Calculated properties

Task: estimate the PET-OMat-S (machine-learned potential) result for hexagonal CoTe in P6_3/mmc (under 2 GPa pressure).
Answer: volume per atom 17.1 Å3/atom

Task: estimate the PET-OMat-S (machine-learned potential) result for orthorhombic VTiO4 in Cmmm (-1% uniaxial strain parallel to [001]).
Answer: volume per atom 10.5 Å3/atom

Q: What does PET-MAD-S 1.6 (machine-learned potential) give for rhombohedral ordered Mg0.5Zn0.5Se in R3m (-0.75% isotropic strain within the (0001) plane)?
A: The volume per atom is 24.2 Å3/atom.

Q: What does PBE give for CdZnS2 in R3m?
A: The volume per atom is 22.9 Å3/atom.

Task: estimate the EAM (force field) result for orthorhombic CuAgCo in Imm2 (under 3 GPa pressure).
Answer: volume per atom 13.4 Å3/atom

Task: estimate the PET-MAD-S 1.6 (machine-learned potential) result for Ti4AlN3 in P63/mmc (-2.4% uniaxial strain along [11-20]).
Answer: volume per atom 11.1 Å3/atom
In the lab, unstrained Ti4AlN3 (P63/mmc) shows a volume of 11.33 Å³/atom (diffraction).

Q: What does r²SCAN give for trigonal GaIn2N3 in P3m1?
A: The volume per atom is 14.2 Å3/atom.

Task: estimate the PBEsol result for rhombohedral HfPbLa2O6 in R-3 (under 6 GPa pressure).
Answer: volume per atom 15.0 Å3/atom

Q: What does LDA give for CdHg4S5 in I-4m2?
A: The volume per atom is 24.7 Å3/atom.

Q: What does PBE give for orthorhombic Au2Se3 in Fdd2?
A: The volume per atom is 24.4 Å3/atom.

Q: What does PBE give for rhombohedral FeTiO3 in R3c (+2.4% uniaxial strain parallel to [0001])?
A: The volume per atom is 10.5 Å3/atom.
In experiments on unstrained FeTiO3 (R-3), the volume is 10.53 Å³/atom (diffraction).

Q: What does PBEsol give for hexagonal TiMoC2 in P-6m2?
A: The volume per atom is 11.7 Å3/atom.

Q: What does LDA give for In6GaAlN8 in P3m1 (-1.5% biaxial strain in the (0001) plane)?
A: The volume per atom is 13.6 Å3/atom.

Task: estimate the PET-OMat-S (machine-learned potential) result for monoclinic CrTiHf2N4 in P2/m (+0.5% isotropic strain within the (100) plane).
Answer: volume per atom 10.6 Å3/atom

Task: estimate the LDA result for ThCr2Si2-type Co2SrP2 in I4/mmm (remark: doubtful).
Answer: volume per atom 15.3 Å3/atom
When it is measured, the volume is 16.71 Å³/atom (diffraction).

Task: estimate the SevenNet-l3i5 (machine-learned potential) result for Zn2SiO4 in I4/mmm.
Answer: volume per atom 9.5 Å3/atom
Measurements on Zn2SiO4 (R-3) find a volume of 12.52 Å³/atom (diffraction).

Task: estimate the RPBE result for Ruddlesden-Popper Mo2Sr3O7 (-1% isotropic strain within the (001) plane).
Answer: volume per atom 13.9 Å3/atom

Q: What does GFN1-xTB (tight binding) give for orthorhombic ordered Sn0.125Si0.375Ge0.5 in Amm2?
A: The volume per atom is 24.1 Å3/atom.

Q: What does PBE give for monoclinic PtNi in P2 (-1.6% uniaxial strain parallel to [001])?
A: The volume per atom is 13.4 Å3/atom.

Q: What does MACE-MPA-0 (machine-learned potential) give for trigonal RuCr2PdP4 in P-3m1 (+2.4% isotropic strain within the (0001) plane)?
A: The volume per atom is 13.5 Å3/atom.

Q: What does MACE-MPA-0 (machine-learned potential) give for cubic Cu2O in Pn-3m (+2% uniaxial strain parallel to [110])?
A: The volume per atom is 13.2 Å3/atom.
Measurements on unstrained Cu2O (Pn-3m) find a volume of 12.96 Å³/atom (diffraction).

Q: What does PBEsol give for orthorhombic CuAg2Co in Pmm2 (+3% isotropic strain within the (001) plane)?
A: The volume per atom is 14.4 Å3/atom.

Task: estimate the PBEsol result for orthorhombic NbPS in Immm.
Answer: volume per atom 15.8 Å3/atom
As measured, NbPS (Immm) has a volume of 16.08 Å³/atom (diffraction).

Q: What does PET-OMat-S (machine-learned potential) give for monoclinic Nb2TiWO8 in Pm (+0.5% uniaxial strain parallel to [001])?
A: The volume per atom is 11.9 Å3/atom.